Computed values

Crystal  Symmetry  Method  Result  experiment
rhombohedral CsLi2Tl2Sn2  R-3m  r²SCAN  volumetric mass density 6.10 g cm⁻³; energy relative to competing phases 41 meV atom⁻¹; E_coh per atom 2.33 eV atom⁻¹; density of states at the Fermi level 0.25 per eV per atom  -
Li3SiBO5  P1  r²SCAN  magnetization M 0.0 Bohr magnetons per atom  -
rhombohedral ferric chloride  R-3  PBE+U  V/N 28 Å^3/atom  FeCl3 (P-3): volume = 23.11 Å³/atom (diffraction)
triclinic Na2PdBr5  P-1  r2SCAN+rVV10  V/N 28 Å^3/atom  -